Simulation summary

According to PBEsol, InTi2N (space group R-3m, #166) has a ρab (phonon-limited, 300 K) of 50.23 micro-ohm cm, a c-axis electron-phonon resistivity at 300 K of 46.56 micro-ohm cm, a λe-ph of 1.340 and an electron mean free path at 300 K of 4.793 nm.
At the r2SCAN level, HfCu2Al (space group P63/mmc) shows a ρab (phonon-limited, 300 K) of 22.41 micro-ohm cm, a c-axis electron-phonon resistivity at 300 K of 19.95 micro-ohm cm, a λe-ph of 0.257 and an electron mean free path at 300 K of 9.137 nm.
According to r2SCAN, Zr2PtSi2 (space group P4/mbm) has a ρab (phonon-limited, 300 K) of 86.86 micro-ohm cm, a c-axis electron-phonon resistivity at 300 K of 91.63 micro-ohm cm, a λe-ph of 0.549 and an electron mean free path at 300 K of 4.071 nm.
At the r2SCAN level, zirconium disilicide (space group P6422, #181) shows a ρab (phonon-limited, 300 K) of 23.40 micro-ohm cm, a c-axis electron-phonon resistivity at 300 K of 32.65 micro-ohm cm, a λe-ph of 0.535 and an electron mean free path at 300 K of 5.658 nm. Experimentally, ZrSi2 (Cmcm) has a resistivity of 35 μΩ cm (295 K).
At the r2SCAN level, VTa5CN5 (space group P3m1, #156) shows a ρab (phonon-limited, 300 K) of 17.87 micro-ohm cm, a c-axis electron-phonon resistivity at 300 K of 242.4 micro-ohm cm, a λe-ph of 0.240 and an electron mean free path at 300 K of 11.52 nm.
According to r2SCAN, ZnZr3Hf2 (space group P4/mmm, #123) has a ρab (phonon-limited, 300 K) of 60.05 micro-ohm cm, a c-axis electron-phonon resistivity at 300 K of 99.00 micro-ohm cm, a λe-ph of 1.107 and an electron mean free path at 300 K of 1.876 nm.
According to PBEsol, ordered Ba0.75Sr0.25 (space group P4/mmm, #123) has a ρab (phonon-limited, 300 K) of 39.78 micro-ohm cm, a c-axis electron-phonon resistivity at 300 K of 42.77 micro-ohm cm, a λe-ph of 0.255 and an electron mean free path at 300 K of 8.950 nm.
At the PBEsol level, SnZn2AuLa (space group I4mm, #107) (at the lattice parameters of SrAuZn2Sn) shows a ρab (phonon-limited, 300 K) of 30.62 micro-ohm cm, a c-axis electron-phonon resistivity at 300 K of 35.80 micro-ohm cm, a λe-ph of 0.610 and an electron mean free path at 300 K of 5.440 nm.